With HSE06 hybrid DFT, we obtain for CsBaCl$_{3}$ (space group Pnma, No. 62) a computed band gap of 6.70 eV.
Calculations on LiTa3B6 (space group Amm2) with DFT (PBE) yield a formation enthalpy of -0.57 eV/atom.
Calculations on LuOs$_{2}$Si (space group R-3m, No. 166) with DFT (PBE) yield an average volume per atom of 16.6 Å³/atom.
With HSE06 hybrid DFT, we obtain for CsTaCl$_{6}$ (space group F-43m, No. 216) a computed band gap of 4.05 eV.
Calculations on Cs$_{6}$Tl$_{2}$Pb$_{3}$Sn$_{4}$ (space group P1, No. 1) with HSE06 hybrid DFT yield a computed E$_{g}$^dir of 0.89 eV.
Calculations on LiNbO$_{3}$ (space group Cm, No. 8) with r2SCAN meta-GGA yield an average volume per atom of 16.5 Å³/atom. In experiments on LiNbO3 (R3c), the volume is 10.62 Å³/atom (diffraction).
With HSE06 hybrid DFT, we obtain for Tl2HgSnSe4 (space group I-42m) a computed E$_{g}$^dir of 1.13 eV. When it is measured, the band gap is 1.26 eV.
With HSE06 hybrid DFT, we obtain for K$_{2}$AgCuF$_{6}$ (space group Fm-3m, No. 225) a computed E$_{g}$^dir of 1.95 eV and a mass density of 3.94 g/cm3.
Calculations on Rb4Fe2O3 (space group C2/m) with r2SCAN meta-GGA yield a maximum magnetic moment on an individual atom of 2.50 μB.
Calculations on LiMgMn$_{2}$Te$_{4}$ (space group I-4, No. 82) with DFT (PBE) yield a maximum magnetic moment on an individual atom of 4.06 μB, a volume magnetization μ$_{0M}$ of 0.41 T, a magnitude of the spin polarization at the Fermi level of 100 % and a ferromagnetic stabilization energy relative to the lowest competing magnetic order of 7 meV per magnetic atom.
Calculations on RbKO (space group R-3m, No. 166) with r2SCAN meta-GGA yield a formation enthalpy of -1.11 eV/atom.
Calculations on MgGa2Te2Cl2 (space group P3m1) with HSE06 hybrid DFT yield a computed E$_{g}$^dir of 2.79 eV.
With r2SCAN+U, we obtain for Ba$_{3}$Mn$_{5}$O$_{8}$ (space group P1, No. 1) a maximum magnetic moment on an individual atom of 4.01 μB, a volume magnetization μ$_{0M}$ of 0.22 T and a ferromagnetic stabilization energy relative to the lowest competing magnetic order of -88.8 meV per magnetic atom.
Calculations on ScBeAlC$_{2}$ (space group P3m1, No. 156) with r2SCAN meta-GGA yield a bulk elastic modulus of 184 GPa.
With r2SCAN meta-GGA, we obtain for LaCu$_{2}$Si$_{2}$ (space group I4/mmm, No. 139) a net magnetic moment μ of 0.00 μB per atom.
With r2SCAN+rVV10, we obtain for Rb$_{3}$TaTe$_{4}$ (space group I-43m, No. 217) a computed band gap of 1.59 eV.
With r2SCAN+rVV10, we obtain for BaIBr (space group P-62m, No. 189) a net magnetic moment μ of 0.00 μB per atom.
Calculations on Bi2CoO6 (space group P42/mnm) with r2SCAN+U yield an average volume per atom of 12.7 Å³/atom.
With DFT (PBE), we obtain for V2CO (space group R-3m) a modulus of rigidity of 112 GPa and a Young's modulus of 293 GPa.
With r2SCAN meta-GGA, we obtain for Gd$_{2}$Ru$_{3}$Ir (space group P6$_{3}$/mmc, No. 194) a maximum magnetic moment on an individual atom of 7.15 μB, a volume magnetization μ$_{0M}$ of 1.42 T and a magnitude of the spin polarization at the Fermi level of 12 %.
With r2SCAN meta-GGA, we obtain for CaAlSiO4F (space group C2/c) a mass density of 3.44 g/cm3, an energy relative to competing phases of -2 meV/atom and a cohesive energy of 6.26 eV/atom.
Calculations on ReOs$_{4}$Al$_{3}$ (space group Im-3m, No. 229) with r2SCAN meta-GGA yield a bulk elastic modulus of 295 GPa.
With r2SCAN meta-GGA, we obtain for SrBi$_{3}$ (space group Pm-3m, No. 221) an average volume per atom of 32.2 Å³/atom.
Calculations on CsSrHgSb (space group F-43m, No. 216) with r2SCAN+rVV10 yield an average volume per atom of 36.7 Å³/atom.
Calculations on TlAu3Se2 (space group P-3m1) with HSEsol yield a computed band gap of 1.05 eV.
Calculations on Sr$_{2}$FeCrAsO$_{3}$ (space group P4/nmm, No. 129) with r2SCAN meta-GGA yield a maximum magnetic moment on an individual atom of 2.87 μB, a volume magnetization μ$_{0M}$ of 0.00 T and a ferromagnetic stabilization energy relative to the lowest competing magnetic order of -141 meV per magnetic atom.
Calculations on BeCO$_{3}$ (space group P-6, No. 174) with HSE06 hybrid DFT yield a computed E$_{g}$^dir of 7.09 eV and a mass density of 1.31 g/cm3.
Calculations on Ca6Cu2Sn7 (space group C2/m) with DFT (PBE) yield a formation enthalpy of -0.55 eV/atom.
With r2SCAN meta-GGA, we obtain for CoB (space group Pnma, No. 62) a modulus of rigidity of 165 GPa and a Young's modulus of 424 GPa.
With DFT (PBE), we obtain for WOsB$_{4}$ (space group P-6m2, No. 187) a computed band gap of 0.00 eV.
With r2SCAN+rVV10, we obtain for Ba2MoO5 (space group Pnma) a modulus of rigidity of 48 GPa and a Young's modulus of 124 GPa.
Calculations on NaOCN (space group P31) with DFT (PBE) yield an average volume per atom of 20.9 Å³/atom.